crystal; symmetry; case; functional; remark; result; expt.
Nb2W3; Fmmm; neutral W vacancy defect (8-fold site), 35-site supercell, μ_Nb at the Nb-rich limit; GGA-PBE; -; formation energy 3.9 eV; -
NiFe; P4mm; -; GGA-PBE; -; "density of states within about 0.2 eV of the Fermi level 0.758 states/eV per atom; spin polarisation near the Fermi level -47.62 %; largest spin moment on one atom 2.653 μB"; NiFe (alloy, Fm-3m): ordered moment 2.6 μB (for Fe, neutron diffuse scattering)
(100) TiSe surface; Pnma; 16.0 Å thick layer; GGA-PBEsol; doubtful: the cells may differ in a second way, such as a distortion that only some of them made, so their differences needn't come from the stated change; work function 4.8 eV; -
L12 MnPt3; Pm-3m; (111) surface, 9.1 Å film; LDA (VWN); -; net magnetic moment 1.1 μB/atom; -
(100) MnAs surface; Pnma; 10.8 Å thick layer; GGA-PBE; doubtful: it includes the strain energy of another functional's geometry; surface energy 1.3 J/m2; -
CdZn3S3Se; Cm; Sb on the Se site, biaxially strained by +1.6% in the ordered crystal's own (001) plane, 1 out of 4; MACE-MPA-0 (machine-learned potential); -; substitution energy 2.2 eV; -
W4MoN5; Amm2; S substituting for N (site 3 of 5), 20% S; r²SCAN; -; density of states within about 0.4 eV of the Fermi level 0.476 states/eV per atom; -
LaY5Al2O12; Cm; -; GGA-PBE; doubtful: it includes the strain energy of another functional's geometry; formation energy -3.4 eV/atom; -
Sn2S3Se; P3m1; -; PBE+D3(BJ); -; "lattice constant a 3.709 Å; lattice constant c 11.72 Å"; -
nevskite (BiSe); -; neutral Se vacancy defect (site 1 of 3), periodic cell with 36 atoms; HSE06; -; calculated gap between filled and empty levels 0.103 eV; -
(11-20) hcp Y surface; -; 5.4 Å thick layer; GGA-PBE; -; density of states within about 0.2 eV of the Fermi level 2.040 states/eV per atom; -
CuSe; P4/nmm; sheet, 3 layers thick; r²SCAN+rVV10; -; work function 5.8 eV; -
MgCd2ZnS4; P3m1; -; GGA-PBEsol; -; "elastic constant C13 45.44 GPa; elastic constant C33 106.9 GPa; elastic constant C44 16.41 GPa; Poisson's ratio (Hill average) 0.361; longitudinal speed of sound in a polycrystal 4.698 km/s; transverse speed of sound in a polycrystal 2.193 km/s"; -
(001) rutile HfO2 surface; -; 14.6 Å thick layer; r²SCAN; -; ionization energy 5.8 eV; -
Sb2SeSI2; Pmc2_1; -; PBE+D3(BJ); -; energy of mixing from SbSeI and SbSI in the Pnma structure 4.122 meV/atom; -
Cd2ZnS2Se; P3m1; -; GGA-PBE; -; "lattice constant a 4.137 Å; lattice constant c 10.15 Å"; -